First-principles data

triclinic H4CdCN2OCl2 (P-1, No. 2), Te at the Cl position (2-fold site), 1 in 8 / N12 (remark: doubtful: it includes the strain energy of another functional's geometry) / substitutional energy: 2.92 eV
hexagonal Nb2PdAl3 (P63/mmc, No. 194), Hf at the Nb position, 1 in 12 / PBEsol / substitutional energy: -0.15 eV
trigonal TaMoSi2C4 (P3m1, No. 156) / rev-vdW-DF2 / density of states within about 0.4 eV of the Fermi energy: 0.389 states/eV per atom
monoclinic YC2 (C2/m, No. 12), N at the C position (next to 1 C), 1 in 16 / r2SCAN+SOC / density of states within about 0.4 eV of the Fermi energy: 0.133 states/eV per atom
RbCrVCl6, slab cut parallel to the (11-20) plane, about 9 Å thick / PBEsol / magnetic moment: 0.67 μB per atom
monoclinic V5S8 (C2/m, No. 12) / r2SCAN / density of states within about 0.4 eV of the Fermi energy: 0.498 states/eV per atom / spin polarisation near the Fermi level: 17.62 % / maximum spin magnetic moment on a single atom: 1.698 μB; vs measured: ordered moment = 1.5 μB (for V, neutron diffraction)
TaCoNiSi3 (R3m), (11-20) surface, 5.8 Å film / HSE12s (remark: doubtful: it includes the strain energy of another functional's geometry) / surface energy σ: 2.16 J/m²
ThCr2Si2-type BaRu2As2 (I4/mmm), (101) surface, 3.9 Å film / rev-vdW-DF2 / EA: 4.30 eV